Relaxed structures from a DFT study of interstitial Pd in GeO2 (P3121)

They can include metastable forms and reference structures, such as a clean host or a free molecule. Learned potentials proposed many of the starting structures, and made any amorphous part.

A periodic cell (Ge24O48Pd, charge +1, net moment 1 μB), relaxed in HSE06:
73
Lattice="-4.9875 -8.6387 0 -9.9751 0 0 0 0 -11.3487" pbc="T T T"
O -9.089 -4.743 -10.906
O -6.758 -0.381 -10.877
O -4.272 -4.716 -10.776
O -1.709 -0.491 -10.815
O -6.426 -3.001 -10.081
O -8.681 -7.331 -10.007
O -11.185 -3.149 -9.997
O -13.674 -7.262 -9.948
Ge -7.678 -8.636 -9.472
Ge -10.027 -4.361 -9.516
Ge -5.433 -4.286 -9.529
Ge -7.723 0.001 -9.484
O -10.948 -5.785 -8.967
O -6.334 -5.639 -8.955
O -8.78 -1.272 -8.959
O -3.788 -1.246 -8.959
Pd -12.784 -4.871 -8.529
O -11.687 -8.308 -8.101
O -6.684 -8.241 -8.095
O -9.152 -3.909 -8.1
O -4.519 -3.738 -8.091
Ge -6.108 -6.69 -7.57
Ge -8.625 -2.333 -7.584
Ge -10.967 -6.85 -7.528
Ge -3.747 -2.229 -7.541
O -4.434 -6.835 -7.108
O -2.119 -2.625 -7.058
O -9.356 -7.062 -6.977
O -6.992 -2.541 -7.05
O -11.917 -6.064 -6.275
O -6.921 -6.047 -6.176
O -9.542 -1.737 -6.237
O -4.546 -1.607 -6.151
Ge -13.563 -6.27 -5.683
Ge -1.196 -1.988 -5.702
Ge -8.545 -6.3 -5.621
Ge -6.179 -1.928 -5.641
O -9.243 -4.771 -5.201
O -4.171 -4.713 -5.177
O -1.807 -0.451 -5.184
O -6.792 -0.392 -5.128
O -13.759 -7.318 -4.318
O -11.276 -3.066 -4.343
O -6.266 -3.054 -4.325
O -8.701 -7.323 -4.229
Ge -10.232 -4.354 -3.825
Ge -5.206 -4.334 -3.817
Ge -2.733 -0.042 -3.766
Ge -12.762 -8.625 -3.749
O -11.244 -5.665 -3.302
O -6.208 -5.669 -3.33
O -8.814 -1.294 -3.284
O -3.77 -1.33 -3.247
O -9.239 -3.933 -2.46
O -6.682 -8.282 -2.426
O -11.778 -8.215 -2.377
O -4.263 -3.934 -2.408
Ge -6.072 -6.728 -1.958
Ge -11.122 -6.68 -1.891
Ge -8.64 -2.391 -1.942
Ge -3.638 -2.401 -1.882
O -6.975 -2.559 -1.48
O -9.483 -6.955 -1.384
O -4.441 -6.935 -1.391
O -2 -2.655 -1.363
O -6.914 -6.086 -0.576
O -11.966 -5.974 -0.53
O -9.456 -1.797 -0.522
O -4.495 -1.76 -0.504
Ge -8.552 -6.319 -0.066
Ge -6.169 -1.915 -0.086
Ge -3.632 -6.245 -0.024
Ge -11.094 -2.03 -0.003

A periodic cell (Ge24O48Pd, charge -1, atomic moments summing to 0.9 μB), relaxed in r2SCAN with forces of up to 0.36 eV/Å left:
73
Lattice="-4.9875 -8.6387 0 -9.9751 0 0 0 0 -11.3487" pbc="T T T"
Ge -8.611 -6.38 -11.266
Ge -13.542 -6.263 -11.302
Ge -6.136 -1.938 -11.321
O -1.877 -0.55 -10.958
O -9.227 -4.813 -10.771
O -4.203 -4.701 -10.794
O -6.799 -0.389 -10.811
O -13.921 -7.395 -10.007
O -11.365 -3.18 -9.999
O -8.843 -7.483 -9.905
O -6.307 -3.024 -9.934
Ge -5.311 -4.39 -9.455
Ge -2.786 -0.184 -9.5
Ge -7.907 -0.084 -9.454
Ge -10.353 -4.517 -9.423
O -8.903 -1.506 -9.093
O -11.322 -5.891 -8.956
O -6.394 -5.692 -9.016
O -3.81 -1.543 -9.028
O -6.565 -8.447 -8.258
O -4.384 -4.081 -7.977
O -9.414 -4.029 -8.002
O -12.121 -8.37 -7.947
Ge -6.264 -6.801 -7.651
Ge -8.755 -2.45 -7.61
Ge -3.73 -2.518 -7.559
Ge -11.032 -6.979 -7.479
O -7.116 -2.706 -7.012
O -2.079 -2.695 -7.01
O -4.683 -6.881 -6.931
O -7.81 -6.509 -6.799
Pd -9.152 -8.157 -6.691
O -11.996 -6.045 -6.262
O -4.656 -1.668 -6.296
O -9.559 -1.664 -6.239
Ge -3.654 -6.146 -5.675
Ge -1.215 -1.947 -5.67
Ge -6.309 -1.928 -5.649
O -6.308 -5.032 -5.362
Ge -7.872 -5.756 -5.174
O -1.909 -0.38 -5.232
O -6.872 -0.316 -5.217
O -9.206 -4.599 -5.129
O -3.905 -4.558 -4.95
O -13.886 -7.264 -4.285
O -11.307 -2.949 -4.229
O -8.488 -7.057 -4.119
O -6.204 -2.733 -4.102
Ge -5.375 -4.33 -3.908
Ge -12.827 -8.567 -3.786
Ge -10.286 -4.299 -3.758
Ge -7.661 -8.561 -3.687
O -11.261 -5.678 -3.28
O -8.823 -1.312 -3.289
O -3.806 -1.174 -3.232
O -6.434 -5.467 -2.948
O -11.771 -8.259 -2.394
O -6.51 -8.3 -2.386
O -9.274 -3.949 -2.353
O -4.41 -3.907 -2.408
Ge -11.078 -6.729 -1.871
Ge -8.627 -2.376 -1.891
Ge -3.71 -2.399 -1.941
Ge -6.054 -6.698 -1.778
O -2.036 -2.743 -1.462
O -9.407 -7.005 -1.375
O -4.346 -6.868 -1.414
O -6.981 -2.628 -1.356
O -9.512 -1.755 -0.5
O -4.481 -1.689 -0.5
O -11.861 -6.044 -0.437
O -6.898 -6.25 -0.295
Ge -11.175 -2.112 -0.044

A periodic cell (Ge24O48Pd, charge +1, net moment 1 μB), relaxed in DD-RSH-CAM:
73
Lattice="-4.9875 -8.6387 0 -9.9751 0 0 0 0 -11.3487" pbc="T T T"
Ge -11.106 -2.059 -11.339
O -9.078 -4.791 -10.873
O -6.763 -0.433 -10.854
O -1.707 -0.554 -10.766
O -4.266 -4.764 -10.719
O -6.401 -3.036 -10.122
O -8.637 -7.358 -10.046
O -13.623 -7.28 -9.971
O -11.145 -3.19 -10.024
Ge -12.688 -8.638 -9.485
Ge -7.661 -8.637 -9.469
Ge -10.001 -4.371 -9.512
Ge -5.424 -4.28 -9.522
O -10.911 -5.745 -8.912
O -6.307 -5.602 -8.917
O -8.732 -1.248 -8.93
O -3.761 -1.207 -8.92
Pd -12.755 -4.82 -8.529
O -11.668 -8.265 -8.139
O -6.687 -8.188 -8.125
O -9.132 -3.864 -8.139
O -4.505 -3.685 -8.145
Ge -6.12 -6.67 -7.57
Ge -8.633 -2.317 -7.586
Ge -10.966 -6.838 -7.534
Ge -3.768 -2.21 -7.545
O -4.476 -6.8 -7.086
O -2.175 -2.61 -7.031
O -7.036 -2.518 -7.01
O -9.398 -7.059 -6.935
O -11.963 -6.08 -6.335
O -9.597 -1.764 -6.288
O -6.963 -6.076 -6.199
O -4.593 -1.621 -6.183
Ge -13.566 -6.283 -5.698
Ge -1.215 -2.014 -5.715
Ge -8.552 -6.326 -5.615
Ge -6.187 -1.943 -5.633
O -9.245 -4.828 -5.168
O -4.163 -4.759 -5.154
O -1.806 -0.508 -5.157
O -6.788 -0.442 -5.083
O -13.711 -7.337 -4.36
O -11.243 -3.101 -4.392
O -6.216 -3.081 -4.357
O -8.652 -7.353 -4.25
Ge -10.219 -4.355 -3.829
Ge -5.18 -4.339 -3.821
Ge -2.703 -0.048 -3.765
Ge -12.75 -8.619 -3.746
O -6.155 -5.653 -3.307
O -11.21 -5.634 -3.265
O -8.79 -1.256 -3.247
O -3.719 -1.306 -3.207
O -6.661 -8.243 -2.461
O -9.243 -3.878 -2.5
O -11.79 -8.161 -2.399
O -4.254 -3.89 -2.445
Ge -6.073 -6.715 -1.961
Ge -11.139 -6.659 -1.887
Ge -8.662 -2.369 -1.943
Ge -3.645 -2.391 -1.879
O -7.025 -2.532 -1.459
O -9.531 -6.927 -1.351
O -4.481 -6.905 -1.348
O -2.047 -2.646 -1.315
O -6.96 -6.107 -0.622
O -12.01 -5.989 -0.553
O -9.506 -1.823 -0.549
O -4.542 -1.789 -0.538
Ge -8.561 -6.333 -0.074
Ge -6.187 -1.935 -0.092
Ge -3.641 -6.254 -0.009

A periodic cell (Ge24O48Pd, charge -1, atomic moments summing to 0.9 μB), relaxed in r2SCAN with forces of up to 0.32 eV/Å left:
73
Lattice="-4.9875 -8.6387 0 -9.9751 0 0 0 0 -11.3487" pbc="T T T"
Ge -11.016 -2.107 -11.346
Ge -6.066 -1.845 -11.318
O -9.14 -4.751 -10.807
O -6.819 -0.377 -10.773
O -1.632 -0.532 -10.716
Pd -5.049 -7.648 -10.333
O -4.253 -5.71 -10.324
O -8.785 -7.422 -9.991
O -11.252 -3.166 -9.956
O -6.149 -3.075 -10.025
Ge -5.209 -4.44 -9.462
Ge -8.091 -0.058 -9.502
Ge -10.197 -4.474 -9.407
Ge -2.813 -0.121 -9.439
O -8.648 -1.739 -9.054
O -11.209 -5.861 -9.047
O -3.858 -1.447 -8.998
O -6.492 -5.494 -8.803
O -11.936 -8.415 -8.064
O -4.147 -4.059 -8.096
O -6.875 -8.344 -7.998
O -9.281 -4.167 -7.929
Ge -11.173 -6.912 -7.619
Ge -6.187 -6.76 -7.602
Ge -8.542 -2.598 -7.553
Ge -3.608 -2.478 -7.576
O -4.497 -7.006 -7.159
O -1.915 -2.637 -7.131
O -9.512 -7.157 -7.04
O -6.887 -2.812 -6.977
O -11.968 -6.072 -6.264
O -9.372 -1.795 -6.199
O -4.413 -1.764 -6.175
O -6.971 -6.213 -6.12
Ge -3.657 -6.32 -5.767
Ge -8.653 -6.443 -5.667
Ge -11.051 -1.998 -5.713
Ge -6.087 -1.956 -5.665
O -4.325 -4.756 -5.298
O -9.155 -4.818 -5.194
O -1.706 -0.457 -5.157
O -6.701 -0.376 -5.184
O -13.811 -7.371 -4.348
O -11.238 -3.094 -4.346
O -8.797 -7.482 -4.243
O -6.222 -2.943 -4.204
Ge -10.175 -4.386 -3.828
Ge -5.228 -4.341 -3.843
Ge -7.75 -0.021 -3.8
Ge -2.741 -0.166 -3.746
O -11.202 -5.756 -3.425
O -6.404 -5.555 -3.317
O -8.735 -1.392 -3.3
O -3.713 -1.52 -3.249
O -4.062 -4.061 -2.539
O -11.804 -8.257 -2.356
O -6.651 -8.29 -2.419
O -9.202 -4.003 -2.398
Ge -6.113 -6.683 -1.997
Ge -11.099 -6.702 -1.936
Ge -8.52 -2.451 -1.892
Ge -3.634 -2.461 -1.682
O -4.401 -6.621 -1.567
O -1.844 -2.469 -1.507
O -9.431 -6.935 -1.426
O -6.87 -2.684 -1.347
O -11.904 -5.755 -0.685
O -4.564 -1.26 -0.707
Ge -3.634 -5.287 -0.635
O -6.886 -6.188 -0.466
O -9.359 -1.788 -0.482
O -3.84 -3.597 -0.177
Ge -8.59 -6.323 -0.008
